Task: estimate the PET-OMAD-S (machine-learned potential) result for MgNbCu$_4$ (F$\bar{4}$3m).
Answer: cell volume per atom 13 Å^3/atom

Task: estimate the WC result for Sr$_2$CoZnO$_2$S$_2$ (P3m1).
Answer: cell volume per atom 18 Å^3/atom

Q: What does r2SCAN meta-GGA give for PtO (Fm$\bar{3}$m)?
A: The cell volume per atom is 12 Å^3/atom.
Experimentally, PtO (P42/mmc) has a volume of 12.34 Å³/atom (diffraction).

Task: estimate the PET-MAD-S 1.6 (machine-learned potential) result for BaZnO2 (P3121) (-2.4% biaxial strain in the (10-10) plane).
Answer: cell volume per atom 16 Å^3/atom
Experimentally, unstrained BaZnO2 (P3121) has a volume of 17.00 Å³/atom (diffraction).

Q: What does DFT-LDA give for NbPdNO (P4/nmm)?
A: The cell volume per atom is 10 Å^3/atom.

Q: What does r2SCAN meta-GGA give for PuAl$_3$ (Pm$\bar{3}$m)?
A: The cell volume per atom is 19 Å^3/atom.

Task: estimate the MACE-MPA-0+D3(BJ) (machine-learned potential) result for MgIn2SeSTe2 (P1) (P1-type order, 50% pairs of dissimilar atoms).
Answer: cell volume per atom 31 Å^3/atom

Task: estimate the rigid-ion Morse (force field) result for Ca$_3$ZrTi$_2$O$_9$ (P$\bar{3}$m1).
Answer: cell volume per atom 12 Å^3/atom

Task: estimate the DFT (PBEsol) result for Ba$_2$LuBiO$_6$ (P4/mmm) (P4/mmm atomic arrangement with 67% mixed pairs).
Answer: cell volume per atom 15 Å^3/atom

Q: What does HSE06 hybrid DFT give for NbWPtCu (Pmm2) (at a pressure of 16 GPa)?
A: The cell volume per atom is 14 Å^3/atom.

Task: estimate the r2SCAN meta-GGA result for Ba$_2$YZrO$_6$ (C2/m).
Answer: cell volume per atom 16 Å^3/atom

Q: What does PET-OMat-S (machine-learned potential) give for TiIr$_4$Al$_3$ (P4/mmm)?
A: The cell volume per atom is 14 Å^3/atom.

Task: estimate the r2SCAN meta-GGA result for zircon-type LuVO$_4$ (I4$_1$/amd) ((001)-plane biaxial strain: +3%).
Answer: cell volume per atom 13 Å^3/atom
Experiment gives unstrained LuVO4 (I41/amd) a volume of 12.80 Å³/atom (298 K, diffraction).

Task: estimate the r²SCAN+rVV10 result for IrTeBr (P3m1).
Answer: cell volume per atom 26 Å^3/atom

Task: estimate the HSE06 hybrid DFT result for WCr10 (C2/m) (+1% biaxial strain in the (010) plane).
Answer: cell volume per atom 12 Å^3/atom

Task: estimate the SevenNet-l3i5 (machine-learned potential) result for Mn5FePt2Ni8 (P-1).
Answer: cell volume per atom 12 Å^3/atom

Task: estimate the rVV10 result for O (Cmcm) (initial space group Cmcm) (remark: doubtful).
Answer: cell volume per atom 12 Å^3/atom

Q: What does HSE06 hybrid DFT give for NbRhCoCu (F$\bar{4}$3m)?
A: The cell volume per atom is 13 Å^3/atom.

Task: estimate the r2SCAN meta-GGA result for Nb$_4$P$_5$ (I4/m).
Answer: cell volume per atom 17 Å^3/atom

Task: estimate the DFT (PBEsol) result for Hg$_2$Cd$_3$S$_5$ (R3m).
Answer: cell volume per atom 25 Å^3/atom

Q: What does rVV10 give for TaSe$_2$ (Fmm2)?
A: The cell volume per atom is 23 Å^3/atom.
As measured, TaSe2 (P63/mmc) has a volume of 21.75 Å³/atom (diffraction).

Q: What does r2SCAN meta-GGA give for ZrFeH (Pmma)?
A: The cell volume per atom is 12 Å^3/atom.

Q: What does SevenNet-l3i5 (machine-learned potential) give for Cu$_2$NiAl$_2$B$_2$ (Cmmm)?
A: The cell volume per atom is 11 Å^3/atom.

Task: estimate the DFT (PBEsol) result for Ba4AsS3 (Pm-3m) (+1.2% biaxial strain in the (111) plane).
Answer: cell volume per atom 33 Å^3/atom